[HISS] C₁₂H₄F₄Br₂O₂ [P1̄]: computed band gap = 2.71 eV
[hybrid DFT (HSE06)] KZnP [P6̄m2]: computed band gap = 1.51 eV
[hybrid DFT (HSE06)] Li2CuSbS4 [Pc], +2% biaxial strain in the (001) plane: computed band gap = 2.04 eV
[AM05] Fe₂CoNiGe₈ [Immm], +1.6% (010) biaxial strain: computed band gap = 0.00 eV
[HSEsol+SOC] Ba₅Ga₅Sn [P6̄m2], +2.4% (0001) biaxial strain: computed band gap = 0.00 eV
[hybrid DFT (HSE06)] Ti2MnPt2CuIn2 [P-4m2], on the lattice of Ti2MnPt2CuAl2: computed band gap = 0.00 eV
[r2SCAN+D3(BJ)] tantalum diselenide [Fmm2], -1% (010) biaxial strain: computed band gap = 0.00 eV [experiment: unstrained TaSe2 (phase not stated): band gap 0 eV (a metal, no gap)]
[MS1] Ag₁₂In₃Bi [Im3̄m], -3.6% uniaxial strain parallel to [001]: computed band gap = 0.00 eV
[DD-RSH-CAM] C₆H₂I₄ [P2₁/c]: computed band gap = 4.28 eV
[DFT (PBEsol)] In₃Ga₂BN₆ [P3m1]: computed band gap = 0.00 eV
[WC] Ge₂S₃Te, 2D slab, +0.8% equibiaxial in-plane strain: computed band gap = 0.00 eV
[PBEsol+SOC] Ba2MnMoO6 [Fm-3m], at 10 GPa: computed band gap = 0.00 eV
[HSEsol] Cs2MnI6 [Fm-3m]: computed band gap = 0.00 eV
[DFT (r2SCAN)] MnIrCoGe [F4̄3m]: computed band gap = 0.00 eV
[HSE06+D3(BJ)] C₁₂H₄I₄Se₂S₄ [P1̄]: computed band gap = 0.24 eV
[r2SCANh] Bi2MoO6 [Aea2]: computed band gap = 2.91 eV [experiment: Bi2MoO6 (Pca21): band gap 2.68 eV (powder, UV-visible absorption edge)]
[hybrid DFT (HSE06)] Ti₆C₃N₂ [C2/m], -2% (010) biaxial strain: computed band gap = 0.00 eV
[DFT (r2SCAN)] MgCd₂Te₃ [Cc]: computed band gap = 1.77 eV
[HLE16] Mo₂SSe₃ [P2₁/m]: computed band gap = 1.20 eV
[hybrid DFT (HSE06)] CaTiGe₂O₇ [C2], -1% (001) biaxial strain: computed band gap = 5.02 eV
[PBEsol+DMFT] NiAu3In [I4mm], at 5 GPa: computed band gap = 0.00 eV
[vdW-DF-cx] In₂Cu₃SnSb₃ [Cm], +1.5% uniaxial strain parallel to [010]: computed band gap = 0.00 eV
[DFT (PBEsol)] Bi2Si3O9 [P63/m], at 6 GPa: computed band gap = 3.43 eV
[DFT (PBEsol)] GdAgOS [P4/nmm], at the lattice parameters of GdAgOSe: computed band gap = 0.99 eV
[HSE03] Ir2Ga5 [C2/c], -3% uniaxial strain along [010]: computed band gap = 0.00 eV
[TASK] Mn₂CoPb₃ [Cmmm], at the lattice parameters of Mn₂CoSn₃: computed band gap = 0.00 eV
[hybrid DFT (HSE06)] NbTa₂W₈ [C2/m]: computed band gap = 0.00 eV
[HSEsol] Zr3Bi2Sb [Cmcm]: computed band gap = 0.00 eV
[BEEF-vdW] Ti₃Cu₅ [Cmmm], at the lattice parameters of Ti₃Co₅: computed band gap = 0.00 eV
[HISS] C₆H₁₀S₂ [P2₁/c], -1.5% (001) biaxial strain: computed band gap = 5.22 eV
[DFT (r2SCAN)] Cu2SnTe3 [Cmc21]: computed band gap = 0.00 eV
[hybrid DFT (HSE06)] Pd4AuCuSn2 [Pmmm]: computed band gap = 0.00 eV